DFT results

## Sr4Ag2Ga [R-3m]
r2SCAN meta-GGA results
EFG Vzz (Ag): 0.04 ×10²¹ V/m²
EFG Vzz (Ga): 2.43 ×10²¹ V/m²
(Vxx − Vyy)/Vzz at the Ga site: 0.00
Ga NQCC (absolute value): 10.1 MHz
position of the highest-frequency peak in the gallium NQR spectrum: 5.03 MHz

## RbTlCu2Se2 [Cmcm]
r2SCAN+rVV10 results
EFG Vzz (Cu): -8.84 ×10²¹ V/m²
(Vxx − Vyy)/Vzz at the Cu site: 0.05
Cu NQCC (absolute value): 47.0 MHz
position of the highest-frequency peak in the copper NQR spectrum: 23.5 MHz
EFG Vzz (Se): -11.2 ×10²¹ V/m²
(Vxx − Vyy)/Vzz at the Se site: 0.71

## Pd3Co2 [R-3m]
r2SCAN meta-GGA results
EFG Vzz (Co): -2.92 ×10²¹ V/m²
(Vxx − Vyy)/Vzz at the Co site: 0.00
Co NQCC (absolute value): 29.7 MHz
position of the highest-frequency peak in the cobalt NQR spectrum: 6.36 MHz

## CsFeSe2O8 [P-3m1]
r2SCAN+U results
EFG Vzz (Se): -7.69 ×10²¹ V/m²
(Vxx − Vyy)/Vzz at the Se site: 0.02

## OsPaCo2O8 [Cmmm]
r2SCAN+U results
EFG Vzz (Co): -9.29 ×10²¹ V/m²
(Vxx − Vyy)/Vzz at the Co site: 0.44
Co NQCC (absolute value): 94.3 MHz
position of the highest-frequency peak in the cobalt NQR spectrum: 19.8 MHz

## alumina [Cmc21]
r2SCAN meta-GGA results
EFG Vzz (Al): -3.27 ×10²¹ V/m²
(Vxx − Vyy)/Vzz at the Al site: 0.30
Al NQCC (absolute value): 11.6 MHz
position of the highest-frequency peak in the aluminum NQR spectrum: 3.42 MHz
observed: Al2O3 (C2/m): quadrupole coupling = 6.4 MHz (for Al, for ²⁷Al at the tetrahedral site, the larger of two, by nuclear magnetic resonance, on a mixture with corundum)

## Cu2IrBa [R-3m]
r2SCAN meta-GGA results
EFG Vzz (Ba): -17.6 ×10²¹ V/m²
(Vxx − Vyy)/Vzz at the Ba site: 0.00
Ba NQCC (absolute value): 100 MHz
position of the highest-frequency peak in the barium NQR spectrum: 50.1 MHz
EFG Vzz (Cu): 4.87 ×10²¹ V/m²
(Vxx − Vyy)/Vzz at the Cu site: 0.00

## Hf3Cu2Tl2Se8 [C2/m]
r2SCAN+rVV10 results
EFG Vzz (Tl): -3.79 ×10²¹ V/m²
(Vxx − Vyy)/Vzz at the Tl site: 0.37
EFG Vzz (Cu): -0.56 ×10²¹ V/m²
(Vxx − Vyy)/Vzz at the Cu site: 0.83
Cu NQCC (absolute value): 2.96 MHz
position of the highest-frequency peak in the copper NQR spectrum: 1.64 MHz

## YSr2NaF8 [I-4m2]
r2SCAN meta-GGA results
EFG Vzz (F): 2.16 ×10²¹ V/m²
(Vxx − Vyy)/Vzz at the F site: 0.13

## orthorhombic magnesium germanium nitride [Pna21]
r2SCAN meta-GGA results
EFG Vzz (Mg): -0.74 ×10²¹ V/m²
(Vxx − Vyy)/Vzz at the Mg site: 0.75
Mg NQCC (absolute value): 3.54 MHz
position of the highest-frequency peak in the magnesium NQR spectrum: 0.977 MHz
EFG Vzz (Ge): 0.63 ×10²¹ V/m²
(Vxx − Vyy)/Vzz at the Ge site: 0.54

## Nb4Ru5In [P4/mmm]
r2SCAN meta-GGA results
EFG Vzz (In): -4.82 ×10²¹ V/m²
(Vxx − Vyy)/Vzz at the In site: 0.00
In NQCC (absolute value): 89.9 MHz
position of the highest-frequency peak in the indium NQR spectrum: 15.0 MHz

## Ga2Mn3Cl8 [C2/m]
r2SCAN+U+rVV10 results
EFG Vzz (Ga): -1.48 ×10²¹ V/m²
(Vxx − Vyy)/Vzz at the Ga site: 0.10
Ga NQCC (absolute value): 6.13 MHz
position of the highest-frequency peak in the gallium NQR spectrum: 3.07 MHz

## Mg5Pd4In [P4/mmm]
r2SCAN meta-GGA results
EFG Vzz (In): -1.15 ×10²¹ V/m²
(Vxx − Vyy)/Vzz at the In site: 0.00
In NQCC (absolute value): 21.6 MHz
position of the highest-frequency peak in the indium NQR spectrum: 3.59 MHz

## PdGe2Te4 [R-3m]
r2SCAN+rVV10 results
EFG Vzz (Pd): 2.52 ×10²¹ V/m²
(Vxx − Vyy)/Vzz at the Pd site: 0.00
Pd NQCC (absolute value): 40.2 MHz
position of the highest-frequency peak in the palladium NQR spectrum: 12.1 MHz
EFG Vzz (Ge): -2.48 ×10²¹ V/m²
(Vxx − Vyy)/Vzz at the Ge site: 0.00

## KAgF4 [I4/mcm]
r2SCAN meta-GGA results
EFG Vzz (K): -0.57 ×10²¹ V/m²
(Vxx − Vyy)/Vzz at the K site: 0.00
K NQCC (absolute value): 0.836 MHz
position of the highest-frequency peak in the potassium NQR spectrum: 0.418 MHz
EFG Vzz (Ag): -19.4 ×10²¹ V/m²
(Vxx − Vyy)/Vzz at the Ag site: 0.10

## Ga2YGe2 [P-3m1]
r2SCAN meta-GGA results
EFG Vzz (Y): -0.71 ×10²¹ V/m²
(Vxx − Vyy)/Vzz at the Y site: 0.00
EFG Vzz (Ga): -0.97 ×10²¹ V/m²
(Vxx − Vyy)/Vzz at the Ga site: 0.00
Ga NQCC (absolute value): 4.00 MHz
position of the highest-frequency peak in the gallium NQR spectrum: 2.00 MHz

## ZnYCa [I4mm]
r2SCAN meta-GGA results
EFG Vzz (Ca): -1.04 ×10²¹ V/m²
(Vxx − Vyy)/Vzz at the Ca site: 0.00
Ca NQCC (absolute value): 1.03 MHz
position of the highest-frequency peak in the calcium NQR spectrum: 0.221 MHz
EFG Vzz (Y): -0.03 ×10²¹ V/m²
EFG Vzz (Zn): 0.41 ×10²¹ V/m²

## Rh2CrO6 [P-31m]
r2SCAN meta-GGA results
EFG Vzz (O): -6.67 ×10²¹ V/m²
(Vxx − Vyy)/Vzz at the O site: 0.33
O NQCC (absolute value): 4.13 MHz
position of the highest-frequency peak in the oxygen NQR spectrum: 1.21 MHz

## AuCu2La8 [C2/m]
r2SCAN meta-GGA results
EFG Vzz (Cu): 5.12 ×10²¹ V/m²
(Vxx − Vyy)/Vzz at the Cu site: 0.48
Cu NQCC (absolute value): 27.2 MHz
position of the highest-frequency peak in the copper NQR spectrum: 14.1 MHz

## Zn4Ru2Y3 [C2/m]
r2SCAN meta-GGA results
EFG Vzz (Ru): 6.55 ×10²¹ V/m²
(Vxx − Vyy)/Vzz at the Ru site: 0.09
Ru NQCC (absolute value): 72.8 MHz
position of the highest-frequency peak in the ruthenium NQR spectrum: 21.8 MHz

## RuTb2Ge2 [C2/m]
r2SCAN meta-GGA results
EFG Vzz (Ru): 5.01 ×10²¹ V/m²
(Vxx − Vyy)/Vzz at the Ru site: 0.88
Ru NQCC (absolute value): 55.7 MHz
position of the highest-frequency peak in the ruthenium NQR spectrum: 15.0 MHz

## Rh6Mn5As [Immm]
r2SCAN meta-GGA results
EFG Vzz (As): -1.11 ×10²¹ V/m²
(Vxx − Vyy)/Vzz at the As site: 0.24
As NQCC (absolute value): 8.36 MHz
position of the highest-frequency peak in the arsenic NQR spectrum: 4.22 MHz

## Cu6RhLi [P-6m2]
r2SCAN meta-GGA results
EFG Vzz (Li): -0.03 ×10²¹ V/m²
EFG Vzz (Rh): 2.68 ×10²¹ V/m²
(Vxx − Vyy)/Vzz at the Rh site: 0.00

## IrBaO5 [P-1]
r2SCAN meta-GGA results
EFG Vzz (Ba): 4.43 ×10²¹ V/m²
(Vxx − Vyy)/Vzz at the Ba site: 0.84
Ba NQCC (absolute value): 25.3 MHz
position of the highest-frequency peak in the barium NQR spectrum: 14.1 MHz